Calculated properties

C40 NbSi2 (space group P6222)
functional: r²SCAN-L
enthalpy of formation: -0.43 eV/atom
expt.: formation enthalpy -138.1 kJ/mol, or -0.4771 eV/atom (hexagonal, 298 K)

La₄Ni₃O₁₀ (space group Cmce)
functional: BLYP
spin moment of nickel: 1.07 μ_B

LuFe2O4 (space group R-3m)
functional: rVV10
remark: in its own antiferromagnetic order
net spin moment: 0.00 μ_B/atom
expt.: net moment 0.414 μB/atom (a saturated moment, from the magnetisation)

cubic CoSe₂ (space group Pa3̄)
functional: AM05
enthalpy of formation: -0.34 eV/atom
expt.: formation enthalpy -105.5 kJ/mol (298.15 K, selected mean of calorimetric and electrochemical cell values)

chalcopyrite CuGaS₂ (space group I4̄2d)
functional: r²SCANh
remark: the highest of several in any direction
zone-centre longitudinal optic mode frequency: 399 cm⁻¹

Ba₃P₃O₁₀Cl (space group Pca2₁)
functional: rev-vdW-DF2
volume: 16.6 Å^3/atom
expt.: volume 16.64 Å³/atom (293 K, diffraction)

BaB₆ (space group Pm3̄m)
functional: r2SCAN
volume: 11.2 Å^3/atom
expt.: volume 11.11 Å³/atom (diffraction)

B20 CoSi
functional: HSE06
spin moment of cobalt: 1.17 μ_B